Formula  Space group  System  Functional  Remark  Atomic volume [Å³/atom]  measured
hexagonal ZrScC4  P6/mmm  -  PET-OMAD-S (machine-learned potential)  doubtful: it relaxed to a cell whose proportions differ from the given one's by over 8%  8.8  -
Cu3Au-type Pd3Sn  -  -  GGA-PBEsol  -  15.7  volume = 15.61 Å³/atom (diffraction)
monoclinic Ag5Ni3  P2/m  -  HSE03  -  14.9  -
trigonal Ca2PbCl6  P-31m  biaxial ε∥ = +0.75%, (0001) plane  HSE06+D3  -  30.1  -
monoclinic In2Sc3GaN6  Pm  -  PET-OMAD-S (machine-learned potential)  -  11.4  -
Bi2TeSe2  C2/m  -  r2SCAN+D3(BJ)  -  31.1  Bi2TeSe2 (R-3m): volume = 29.43 Å³/atom (diffraction)
Ni2In-type Mn2Sn  P6_3/mmc  spin-restricted  GGA-PBEsol  -  13.6  Mn2Sn (P63/mmc): volume = 15.23 Å³/atom (diffraction)
orthorhombic OsCl4  Cmmm  -  BEEF-vdW  -  26.6  -
orthorhombic Ba2Pd3O5  Cmmm  pressurized to 15 GPa  GGA-PBEsol  -  13.6  -
Cu2HgGeSe3Te  Cm  +3.6% uniaxial strain along [010]  GGA-PBEsol  -  24.3  -
orthorhombic Ru5Ge  Cmmm  -  GGA-PBEsol  -  13.6  -
tetragonal Al3NbMo4  P4/mmm  -  GGA-PBEsol  -  15.5  -
monoclinic MgSn2CdTe4  P2/m  -  HSE06 hybrid DFT  -  29.8  -
ramsdellite TiO2  Pnma  +2.4% uniaxial strain parallel to [001]  GFN1-xTB (tight binding)  -  10.0  unstrained TiO2 (Pnma): volume = 11.43 Å³/atom (diffraction)
orthorhombic Pt3AgCu2Al2  Pmmm  -  MACE-MPA-0 (machine-learned potential)  -  14.4  -
MnCo  Pm-3m  +1.5% uniaxial strain along [001]  r2SCAN meta-GGA  -  11.6  -